When LiZn5SiP9 in Pnma is calculated with HSE, the calculated least direct gap is 0.75 eV.
As measured, GdAlO3 (Pnma) has an optical gap of 7.08 eV (host exciton energy). When gadolinium aluminate perovskite in No. 62 is calculated with r²SCAN, the calculated least direct gap is 4.86 eV.
We ran r²SCAN on Hg2GeO4 in No. 70 and found that its calculated least direct gap is 1.58 eV.
When RbBF4 (rubidium tetrafluoroborate) in No. 62 is calculated with r²SCAN, the calculated least direct gap is 8.98 eV.
As measured, ThO2 (face-centred cubic, Fm-3m) has a density of 10 g/cm³. As measured, ThO2 (fluorite (cubic), Fm-3m) has a band gap of 5.4 eV (single crystal, spectroscopic ellipsometry). We ran HSE on ThO2 in Pnma and found that its calculated least direct gap is 5.10 eV, its density is 10.76 g/cm³ and its energy above competing phases is 148 meV/atom.
When RbLaV2O7 in No. 38 is calculated with HSE, the calculated least direct gap is 3.02 eV.
We ran r²SCAN on Li3ZnInS4 in No. 7 and found that its calculated least direct gap is 2.93 eV.
We ran HSE on KCuH2 in I-42d and found that its calculated least direct gap is 3.92 eV, its density is 3.16 g/cm³ and its energy above competing phases is 46 meV/atom.
As measured, CuAlTe2 (I-42d) has a band gap of 2.06 eV (approximate). When CuAlTe2 (copper aluminum ditelluride) in No. 115 is calculated with HSE, the calculated least direct gap is 1.64 eV.
In experiments on BaTeO3 (P21/m), the smallest direct gap is 3.8 eV (powder, diffuse reflectance). We ran HSE on BaTeO3 (barium tellurite) in No. 11 and found that its calculated least direct gap is 3.64 eV.
We ran HSE on Si5O9Br2 in No. 160 and found that its calculated least direct gap is 6.52 eV.
When SnGe2S6 in No. 68 is calculated with HSE, the calculated least direct gap is 2.14 eV.